First-principles data

We ran r2SCAN on cubic zirconium tungstate (P213) and found that its Young's modulus (isotropic average) is 87.6 GPa, its isotropic transverse contraction ratio is 0.354, its elastic stiffness c12 is 71.8 GPa, its elastic stiffness c13 is 71.8 GPa, its elastic stiffness c44 is 27.2 GPa and its elastic stiffness c66 is 27.2 GPa. As measured, it has a C12 of 75.5 GPa (0 K, resonant ultrasound) and a C44 of 29.4 GPa (0 K, resonant ultrasound).

When GaV4S8 (F-43m) is calculated with r2SCAN0 (remark: in the listed cell's axes, as a mean over any domains of the calculated Pmn2_1 structure), the elastic stiffness c11 is 105 GPa, the elastic stiffness c12 is 44.9 GPa, the elastic stiffness c13 is 44.9 GPa, the elastic stiffness c33 is 105 GPa, the elastic stiffness c44 is 49.8 GPa and the elastic stiffness c66 is 49.8 GPa.

We ran HSE06+D3 on Cs2SnI6 (cesium hexaiodostannate) (Fm-3m) (remark: the highest polar mode's) and found that its zone-center transverse-optic mode frequency ωTO is 171 cm-1.

When KInSe2 (C2/c) (on the r2SCAN+rVV10 structure) is calculated with r2SCAN+rVV10 with independent particles and HSE06's gap, where absorption reaches 1 per μm, the calculated optical energy gap is 2.58 eV. As measured, KInSe2 (C2/c) has a band gap of 2.71 eV (film, UV/visible spectroscopy).

We ran vdW-DF2 on CuV2S4 (Fd-3m) and found that its a is 10.165 Å. When it is measured, a = 9.824 Å (spinel).

We ran vdW-DF-cx on skutterudite rhodium triantimonide and found that its calculated band gap is 0.00 eV.

When Bi3FeMo2O12 (bismuth iron molybdate) (C2/c) is calculated with HSE06, the high-frequency dielectric constant is 4.93.

When SrBi2O6 (P-31m) is calculated with r2SCAN, corrected for spin-orbit coupling, the calculated band gap is 1.81 eV. Measurements on SrBi2O6 (P-31m) find an optical gap of 1.93 eV (diffuse reflectance).

When tetragonal lanthanum oxychloride (P4/nmm) is calculated with r2SCAN, the mean atomic volume is 19.8 Å³/atom. Measurements on it find a volume of 19.46 Å³/atom (diffraction).

When SrHI3O9 (P21/c) (structure relaxed at the r²SCAN level) is calculated with G₀W₀@PBE, the calculated Eg^dir is 5.12 eV.

When B2 zirconium cobalt (Pm-3m) is calculated with LDA, the formation energy per atom is -0.32 eV per atom. In experiments on it, the formation enthalpy is -71.6 kJ/mol (298 K, direct synthesis calorimetry).

When orthorhombic nickel monosilicide (Pnma) is calculated with rVV10, the a is 5.201 Å, the unit-cell parameter b is 3.378 Å and the c lattice constant is 5.673 Å. Measurements on it find a = 5.178, b = 3.331 Å (orthorhombic Pnma, Pnma setting, powder XRD, on the paper's own axes).

When C15 ZrFe2 (Fd-3m) is calculated with BEEF-vdW, the elastic stiffness c33 is 218 GPa, the elastic stiffness c44 is 84.2 GPa and the elastic stiffness c66 is 84.2 GPa.

We ran BEEF-vdW on C16 Zr2Ni (I4/mcm) and found that its local spin moment on Ni is 0.00 Bohr magnetons.

When alpha-trimanganese tetraoxide is calculated with MS2, the elastic stiffness c33 is 161 GPa, the elastic stiffness c44 is 45.0 GPa and the elastic stiffness c66 is 24.9 GPa.

When sillenite-type bismuth silicon oxide is calculated with HSE06, the formation energy per atom is -1.29 eV per atom.

When BaMn2Sb2 (I4/mmm) is calculated with LAK, the mean atomic volume is 29.9 Å³/atom.

We ran PBE+D3 on TiOCl (titanium(III) oxychloride) (Pmmn) and found that its local spin moment on Ti is 0.00 Bohr magnetons.

When berthierite (FeSb2S4) is calculated with PBE+D3, the local spin moment on Fe is 0.00 Bohr magnetons.

When K4Ge(P2S6)2 (C2/c) (cell and ions relaxed in r2SCAN+rVV10) is calculated with r2SCANh, the calculated band gap is 3.09 eV. Experiment gives K4Ge(P2S6)2 (monoclinic) a band gap of 3.0 eV (single crystal).

We ran PBE on K3SmAs2S8 (C2/c) and found that its formation energy per atom is -0.92 eV per atom.

When rock salt strontium oxide is calculated with PBEsol (remark: without LO-TO splitting), the highest Γ-point phonon frequency is 203 cm-1. Experimentally, it has a highest zone-centre phonon of 224.2 cm⁻¹ (TO mode).

When cristobalite-type BPO4 (I-4) is calculated with HSE06+D3, the mean atomic volume is 10.3 Å³/atom. Measurements on it find a volume of 10.38 Å³/atom (diffraction).

We ran BLYP on rock salt cesium hydride (Fm-3m) and found that its mean atomic volume is 35.9 Å³/atom. In the lab, it shows a volume of 32.40 Å³/atom (diffraction).